Calculated properties

monoclinic tridymite (SiO2) [#9] | r²SCAN | ρ: 2.25 g/cc | ΔE vs. competing phases: 7 meV per atom | cohesive energy (E_coh): 6.46 eV/atom; vs experimental value: SiO2 (quartz, P3121): cohesive energy = 1851 kJ/mol (0 K); SiO2 (α): density = 2.6 g/cm³
Sc2Ti2O7 [C2/m] | HSE06 (on a learned potential's structures, which DFT didn't relax again where its forces were small, with any size correction from that potential's own relaxations, and in HSE06's lattice) | hydrogen interstitial migration energy along the most favorable pathway (HSE06): 0.463 eV
Y12Al3O5(110) surface [#230] | r²SCAN (remark: on (110), next to Y) | dissociation barrier of adsorbed H2 (r2SCAN): 0.09 eV | dissociative chemisorption energy of H2 with fragments on neighbouring sites at the r²SCAN level: -2.35 eV | transition-state energy E_TS for dissociative adsorption of H2 (r²SCAN): -0.11 eV
Sc3SnN(110) surface [#221] | r²SCAN | surface formation energy: 1.53 J/m²
Ni3PdSi4(012) surface [#11] | r²SCAN (remark: on (012), with the saddle 0.16 eV below the gas) | r2SCAN E_act for surface dissociation of H2O (gas-phase initial state): 0.00 eV
AsN9 [#14] | G0W0 with spin-orbit coupling | theoretical band-gap energy: 5.79 eV
Ti2TaMo2(001) surface [#139] | the study of a molecule's splitting in DFT (r2SCAN, on a path from the gas that only a learned potential relaxed) (remark: on (001)) | r2SCAN E_act for surface dissociation of H2O (gas-phase initial state): 0.00 eV
AgCd2AlTe4 [#82] | HSE06 | theoretical band-gap energy: 1.70 eV
BaCu2Al3(110) surface [#63] | r2SCAN+rVV10 | surface formation energy: 1.04 J/m²
AgBS2(102) surface [#122] | r²SCAN | surface formation energy: 0.30 J/m²
Zr3Ge2 [#127] | r2SCAN+rVV10 | elongation ratio of the Wulff shape: 1 | flatness of the equilibrium crystal habit: 1 | Wulff area fraction of the main facet family: 42 % | mean specific surface energy of the Wulff polyhedron: 2.08 J/m² | nanoparticle formation energy (size 5 nm): -0.609 eV/atom | degree of sphericity of the equilibrium crystal habit: 0.96
YNbSi [#129] | r2SCAN+rVV10 | total magnetic moment per atom: 0.22 Bohr magnetons per atom
CuGePSe [#160] | r²SCAN | ρ: 5.01 g/cc | ΔE vs. competing phases: 23 meV per atom | DOS at the Fermi level: 0.12 per eV per atom
Pd4B(001) surface [#15] | RPA, on RPBE's structures | ΔE_H* (RPA): -0.29 eV | E_ads^RPA(CO): -1.06 eV | ΔE_H* − ΔE_CO* at the RPA level: 0.77 eV
TiSn7O16 [R-3] | r2SCANh | E_f: -1.93 eV/atom
Cs2Na2As [#166] | r2SCAN+rVV10 | ρ: 2.64 g/cc | ΔE vs. competing phases: 42 meV per atom | cohesive energy (E_coh): 1.75 eV/atom | DOS at the Fermi level: 0.28 per eV per atom
SbSiTe3 [R-3] | the single-layer tool (HSE06, on r2SCAN+rVV10's structure) | HSE06 band gap of the free-standing monolayer: 1.57 eV
LaAl3Ge3 [#148] | r2SCAN+rVV10 | ρ: 4.46 g/cc | ΔE vs. competing phases: 20 meV per atom | cohesive energy (E_coh): 4.32 eV/atom | DOS at the Fermi level: 0.05 per eV per atom
Sc3MoO6 [#148] | r²SCAN | incompressibility: 187 GPa
K2CaH4 [I4/mmm] | r²SCAN | E_f: -0.43 eV/atom
Sr3TlN [#12] | r²SCAN | atomic volume: 31.2 Å³/atom
forsterite (Mg2SiO4) | HSE06 | total magnetic moment per atom: 0.00 Bohr magnetons per atom
MgNi3O4 [#221] | r2SCAN+U (remark: without LO-TO splitting) | highest phonon wavenumber at q = 0 (without LO–TO splitting): 506 1/cm
PdSnSe2(010) surface [#31] | RPBE | surface formation energy: 0.14 J/m²
scheelite-type RbTcO4 [#88] | HSEsol | E_f: -1.67 eV/atom
Ti4Ni2P3 [Amm2] | PBEsol | atomic volume: 12.8 Å³/atom
Ba4In6O13 [#45] | r2SCANh | atomic volume: 15.7 Å³/atom; vs experimental value: volume = 15.51 Å³/atom (diffraction)
CuHgTe2(103) surface [#122] | RPBE (remark: relaxed again to a volume 14% larger than its try's) | E_ads(O) from RPBE: 1.91 eV | RPBE-calculated adsorption energy E_ads for CO: -0.32 eV | ΔE_O* − ΔE_CO* from RPBE: 2.23 eV
Ca2AlTaO6 [P21/c], (111) surface | r²SCAN | surface formation energy: 1.60 J/m²
Mg2Cd2TeSe3 [#5] | derived from HSE06, and from the study of doping limits (r2SCAN+rVV10, against HSE06's band edges) | Fermi energy range ΔE_F between the two doping limits: 2.50 eV
In2Se3 [#164] | r2SCAN+rVV10 | area-normalized exfoliation energy: 18.1 meV/Å² | monolayer ionization potential: 6.553 eV | isolated-layer net areal moment density m/A: 0 μB per nm² | theoretical monolayer E_g,dir − E_g: 0.23 eV | theoretical bandgap difference ΔE_g (isolated layer minus bulk crystal): 0.52 eV
Pb2CdI6 [#162] | HSE06 | theoretical E_g (direct): 3.30 eV